Computed values

| Compound | Symmetry | Functional | Remark | Result | experiment |
|---|---|---|---|---|---|
| Cs2CePd3S6 | Fmmm | r2SCAN+rVV10 | - | nearest neighbours (Pd–S) 2.34 Å; nearest neighbours (Ce–S) 2.75 Å; nearest neighbours (Cs–S) 3.39 Å | - |
| Br3 Cl1 Zn2 | #25 | r2SCAN+rVV10 | - | volume 26.9 Å³ per atom | - |
| Au1 Ga2 Zn6 | #71 | r2SCAN | - | calculated band gap 0.00 eV | - |
| K1 La1 S4 U1 | #74 | r2SCAN+rVV10 | - | mean electron effective mass 5.40 electron masses | - |
| Sn1 V8 | #139 | r2SCAN | - | log moment slope with log volume 15.3; hydrostatic bulk modulus 162 GPa | - |
| La4CoRu | P21/c | r2SCAN | metallic, and in good metals electrons carry most of the heat | bulk over shear modulus 2.74; longitudinal sound speed 3.23 km/s; transverse sound speed 1.60 km/s; mean sound speed 1.80 km/s; Debye temperature 170 K; minimum lattice thermal conductivity 0.36 W/(m K) | - |
| Co3 Fe4 | #160 | r2SCAN | - | magnetisation 2.42 T; spin polarisation at Fermi level -39 % | - |
| Au1 Ba1 Ce1 Se3 | #63 | r2SCAN+rVV10 | - | mean electron effective mass 1.60 electron masses | - |
| Ag1 F6 Pt1 | #2 | r2SCAN | - | net magnetic moment 0.12 μB per atom | - |
| Co7 Cu2 Y3 | #166 | r2SCAN + SOC | - | magnetic anisotropy constant 0.94 MJ/m³; magnetic anisotropy energy 0.15 meV per magnetic atom; magnetic anisotropy field 4.1 T; magnetic hardness parameter 1.88; bound on the energy product 66 kJ/m³; spin magnetisation 0.58 T | - |
| Cl1 Li1 Se1 Sr1 | #166 | r2SCAN+rVV10 shifted to the HSE06 gap | - | refractive index at 589 nm (across c) 2.01; refractive index at 589 nm (along c) 1.98 | - |
| Cu2C5NH4SBr | Pc | r2SCAN | - | elastic constant (C11) 46.2 GPa; elastic constant (C12) 14.5 GPa; elastic constant (C13) 17.9 GPa; elastic constant (C22) 92.5 GPa; elastic constant (C23) 19.2 GPa; elastic constant (C33) 28.2 GPa | - |
| Ba2 H1 O22 P6 V3 | #2 | r2SCAN+U | - | volume 12.8 Å³ per atom | - |
| La3 Se6 Y1 | #148 | r2SCAN+rVV10 | - | electron mass (in the ab plane) 3.3 m_e; electron mass (along c) 2.2 m_e | - |
| Ga6 Pd1 | #63 | r2SCAN | - | colour CIELAB (L*) 90; colour CIELAB (a*) 0.00; colour CIELAB (b*) 1; colour CIELAB (C*) 1 | - |
| Ag2 Fe1 Pd8 | #12 | r2SCAN | - | volume 15.1 Å³ per atom | - |
| Co1 Fe1 | #227 | r2SCAN | - | plasma frequency 7.24 eV; rms Fermi velocity 5.73 ×10⁵ m/s; resistivity times mean free path 7.22 ×10⁻¹⁶ Ω m²; spin polarisation of current 64 % | - |
| Cu3 Sn6 Y2 | #107 | r2SCAN | - | interband ε2 (3 eV) 15; interband ε2 (5 eV) 6.9 | - |
| Cs3 Nd1 Pm2 S6 | #12 | r2SCAN+rVV10 | - | volume 30.5 Å³ per atom | - |
| Sc1 Se8 Y6 | #225 | r2SCAN+rVV10 | - | unscreened plasma energy of free electrons 4.23 eV; lowest plasmon 2.04 eV; width of clear window above plasmon 0.00 eV; plasmonic quality −ε1/ε2 at 633 nm 0.23; sunlight absorbed by an opaque piece 47 %; daylight through a 10 nm film 83 % | - |
| Ca2RhCu | Amm2 | r2SCAN | - | colour CIELAB (L*) 78; colour CIELAB (a*) 0.00; colour CIELAB (b*) 5; colour CIELAB (C*) 5 | - |
| In2 Mg2 Rh1 | #72 | r2SCAN | - | electrons per atom (filled shells, Rh 4d) 8.7; band centre from the Fermi level (filled shells, Rh 4d) -2.35 eV; electrons per atom (filled shells, In 5s) 1.4; band centre from the Fermi level (filled shells, In 5s) -5.51 eV; electrons per atom (filled shells, In 5p) 2.5; band centre from the Fermi level (filled shells, In 5p) -2.82 eV | - |
| Cs1 P1 Se5 Ti1 | #2 | r2SCAN+rVV10 | - | nearest neighbours (P–Se) 2.14 Å; nearest neighbours (Ti–Se) 2.44 Å; nearest neighbours (Cs–Se) 3.60 Å | - |
| Ba2 Ga5 In3 | #115 | r2SCAN | - | states at the Fermi level 0.30 per eV per atom | - |
| Br5 Cs4 Rb1 | #71 | r2SCAN+rVV10 shifted to the HSE06 gap | - | refractive index at long wavelengths 1.62; electronic permittivity 2.61; refractive index at 589 nm 1.64; birefringence at long wavelengths 0.001; birefringence at 589 nm 0.001; Abbe number 38 | - |
| NiCrV4O12 | P1 | r2SCAN+U | - | site moments (Ni) -1.68 μB; site moments (Cr) 2.42 μB | - |
| Co1 Fe1 Sc1 Ta1 | #216 | r2SCAN | - | magnetisation 0.22 T; spin polarisation at Fermi level 71 % | - |
| C$_{20}$H$_{18}$F$_{8}$I$_{2}$N$_{4}$O$_{2}$ | #2 | r2SCAN+rVV10 | - | volume 10.8 Å³ per atom | - |
| Cs2H2Po | C2/c | r2SCAN+rVV10 | - | field gradient Vzz (Cs) 1.93 ×10²¹ V/m²; field gradient's asymmetry (Cs) 0.03; quadrupole coupling size (Cs) 0.160 MHz; highest NQR line (Cs) 0.034 MHz; field gradient Vzz (H) 3.10 ×10²¹ V/m²; field gradient's asymmetry (H) 0.00 | - |
| Br6 Ca1 Rb1 Ti1 | #15 | r2SCAN+U+rVV10 shifted to the HSE06 gap | - | refractive index at long wavelengths 1.77; electronic permittivity 3.12; refractive index at 589 nm 1.81; birefringence at long wavelengths 0.031; birefringence at 589 nm 0.040; onset of direct absorption at 1 per μm 2.81 eV | - |
| Se2 V1 | #42 | r2SCAN+rVV10 | - | gap slope with pressure -43.9 meV/GPa; calculated gap slope with log volume 1.38 eV; calculated least direct gap slope with log volume -0.58 eV; log moment slope with log volume 0.42; hydrostatic bulk modulus 31.5 GPa | Se2 V1 (1T trigonal, P-3m1): bulk modulus = 46.5 GPa (300 K, high-pressure powder x-ray diffraction) |
| Al1 Co1 Ni1 Sc1 | #216 | r2SCAN | - | electrons per atom (filled shells, Sc 3d) 2.1; band centre from the Fermi level (filled shells, Sc 3d) -2.33 eV; electrons per atom (filled shells, Co 3d) 7.9; band centre from the Fermi level (filled shells, Co 3d) -2.02 eV; electrons per atom (filled shells, Ni 3d) 8.8; band centre from the Fermi level (filled shells, Ni 3d) -2.20 eV | - |